Simulation summary

| Crystal | Space group | Case | Functional | Result | experiment |
|---|---|---|---|---|---|
| MnSnF6 | Fm-3m | - | r2SCAN+U | cell volume per atom 17 Å³ per atom | MnSnF6 (R-3): volume 14.93 Å³/atom (diffraction) |
| Ca2ThBr6 | P3m1 | - | hybrid DFT (HSE06) | computed band gap Eg 0.8 eV | - |
| NaScO2 | Fd-3m | - | hybrid DFT (HSE06) | net magnetic moment μ 0.0 μ_B/atom | - |
| Ba2AcBiO6 | I4/m | - | hybrid DFT (HSE06) | net magnetic moment μ 0.0 μ_B/atom | - |
| FePdF5 | C222_1 | - | r2SCAN+U | ρ 4.77 g/cc; signed distance to the hull of all other phases (positive above) 34 meV atom⁻¹ | - |
| YZrPS2 | Fddd | - | DFT (r2SCAN) | formation energy from the elements -1.8 eV/atom | - |
| BNI | Cmc2_1 | - | rev-vdW-DF2 | formation energy from the elements -0.9 eV/atom | - |
| RbMnZrF7 | Cmcm | - | DFT (r2SCAN) | computed band gap Eg 3.7 eV | - |
| Bi2Sc2Hf3S12 | P1 | - | r2SCAN+rVV10 | cell volume per atom 24 Å³ per atom | - |
| GdMoB3 | P21/m | - | DFT-PBE | cell volume per atom 12 Å³ per atom | - |
| ScMgCo4 | F-43m | - | DFT (r2SCAN) | cell volume per atom 13 Å³ per atom | - |
| MnFeO2(OH)2 | Cc | - | r2SCAN+U | maximum local magnetic moment 3.92 μB; magnetisation μ0M 0.00 T; lowest energy among non-FM spin configurations, referenced to FM -97.7 meV per magnetic atom | - |
| RaNiMn2O6 | C2/m | - | DFT (r2SCAN) | cell volume per atom 14 Å³ per atom | - |
| MgCoMnF6 | Pnc2 | - | r2SCAN+U | cell volume per atom 12 Å³ per atom | - |
| LiLaEuCd | F-43m | - | DFT (r2SCAN) | cell volume per atom 30 Å³ per atom | - |
| Lu2NbO5(OH) | P-1 | no spin | DFT (r2SCAN) | formation energy from the elements -3.1 eV/atom | - |